First-principles data

Crystal & Space group & System & experimental value & Method & Remark & Result \\
\hline
Zn8S6SeTe & Cm & - & - & GGA-PBE & - & average volume per atom 21.8 A^3/atom \\
PdTeSe & P3m1 & neutral vacant Te site (Va_Te), 27 atoms per supercell, pure elements as reference & - & r²SCAN & doubtful: it includes the strain energy of another functional's geometry & ΔEf 1.45 eV \\
HfGeO₄(0 0 1) surface & I4₁/a & thickness t = 5.3 Å & - & HSE06@PBE & - & theoretical E_gap 4.95 eV \\
fcc Ni(1 1 1) surface & - & thickness t = 10.0 Å & - & GGA-PBEsol & - & net spin moment 0.68 μB/atom \\
TiCrSb₂ & - & (101̄0) slab, ≈14 Å thick, Sb → As substitution at the outermost Sb sites & - & r²SCAN & doubtful & density of states N(E) averaged over approximately EF ± 0.2 eV 0.440 states/eV per atom; spin polarisation of the electronic states near the Fermi level -12.80 %; largest atomic spin magnetic moment 3.091 Bohr magnetons \\
Sn₂S₃Se & Imm2 & N-on-S substitution (N_S) (site 3 of 3), 1 out of 12 & - & r²SCAN & - & substitutional energy 2.70 eV \\
Al3NO3 & R-3m & C substituting for N, 1 in 4 & - & GGA-PBEsol & - & net spin magnetisation per cell 1 Bohr magnetons; largest atomic spin magnetic moment 0.409 Bohr magnetons \\
Sb₂AsPO₈ & - & 2D form & - & r²SCAN & doubtful & hole effective mass (harmonic mean over directions) 0.876 m_e \\
rutile (TiO₂) & - & (1 0 0) facet, thickness t = 11.5 Å & TiO2 (P42/mnm): ionisation energy 8 eV ((110) face) & revPBE & - & ionisation energy 7.47 eV \\
Cd5ZnS3Se3 & P3m1 & Sb substituting for S (next to 4 Cd), 1 in 9 & - & r²SCAN & - & substitutional energy 2.71 eV \\
LaBO3 & Pnma & - & - & GGA-PBEsol & - & theoretical smallest valence-to-conduction band gap at the same k-point 4.856 eV \\
ferroelectric orthorhombic HfO₂(1 0 0) surface & - & thickness t = 10.4 Å & - & GGA-PBEsol & - & ionisation energy 7.19 eV \\
YNaOS & P3m1 & (11-20) surface, 8.5 Å film & - & GGA-PBEsol & - & E_surf 0.43 J/m² \\
In2Ga5AlN8 & Pm & neutral Ga interstitial, 32-atom cell & - & r²SCAN+D4 & - & theoretical largest energy gap near the Fermi level 1.155 eV; theoretical ε(lowest unoccupied) − ε(highest occupied) 0.000 eV \\
LaTh₃Zn₂(1 1 0) surface & Fmm2 & thickness t = 9.7 Å & - & GGA-PBEsol & - & work function 3.38 eV \\
Hf₂CoCu & P4/mmm & neutral vacant Cu site (Va_Cu), 32 atoms per supercell, pure elements as reference & - & GGA-PBEsol & - & ΔEf 0.95 eV \\
WGeSi(0 0 1) surface & C2/m & thickness t = 18.3 Å & - & PET-OMAD-S (machine-learned potential) & - & E_surf 1.55 J/m² \\
Ag2P2Te5S & C2 & - & - & PBE+D3 & - & theoretical E_gap 0.00 eV \\
rock-salt TaC(1 1 0) surface & Fm3̄m & thickness t = 4.7 Å & - & r²SCAN & doubtful: the k-mesh, or the interpolation on it, may be too coarse & density of states N(E) averaged over approximately EF ± 0.2 eV 0.620 states/eV per atom \\
hexagonal LiO & - & neutral vacant Li site (Va_Li) (site 2 of 2), 32-atom simulation cell & - & DFT-LDA & - & net spin magnetisation per cell 1 Bohr magnetons; largest atomic spin magnetic moment 0.126 Bohr magnetons \\
Cd₄TeSSe₂ & Cm & - & - & r²SCAN & - & mean bond length at the S site for 4-fold coordination 2.591 Å; mean bond length at the Te site for 4-fold coordination 2.788 Å \\
Ba₂SrCaNb₄O₁₂ & I4/mmm & - & - & GGA-PBEsol & - & formation enthalpy -2.93 eV/atom \\
TaNbRu₂(1 1 0) surface & P4/mmm & thickness t = 6.4 Å & - & PET-MAD-S 1.6 (machine-learned potential) & - & E_surf 2.68 J/m² \\
Ba6Sr6Pb4S3O & Fmm2 & - & - & GGA-PBE & - & average volume per atom 38.5 A^3/atom \\
Bi4Se4IBr3 & Pm & - & - & rev-vdW-DF2 & doubtful: the cell and its end members may not have kept one structure & excess enthalpy over a mechanical mixture of Pnma BiSeI and Pnma BiSeBr 2.959 meV/atom \\
SiO₂ & P6₃22 & neutral vacant Si site (Va_Si), 36-atom supercell, O-rich conditions & - & MACE-MPA-0 (machine-learned potential) & - & ΔEf 7.14 eV \\
Zr2Se3S3 & Pm & - & - & PBE+D3(BJ) & doubtful: the gap is so narrow that the bands may be inverted & me* 0.42 m_e \\
orthorhombic CsPbBr₃ & - & - & volume 39.66 Å³/atom (293 K, diffraction) & GGA-PBEsol & - & average volume per atom 36.7 A^3/atom \\
wurtzite AlP & P63mc & (10-10) surface, 10.0 Å film & bulk AlP (zincblende, F-43m): band gap 2.45 eV (298 K, indirect) & HSE06@PBE & - & theoretical E_gap 2.63 eV \\
Hf2TiSnO8 & Cm & - & - & GGA-PBEsol & - & excess enthalpy over a mechanical mixture of C2/m HfTiO₄ and C2/m HfSnO₄ 11.65 meV/atom \\
Cd6Se3Te2S & Cm & - & - & GGA-PBEsol & - & me* 0.05 m_e \\
CsKH2F4 & I422 & Ba substituting for K, 1 in 4 & - & BLYP & doubtful: it includes the strain energy of another functional's geometry & substitutional energy 0.42 eV \\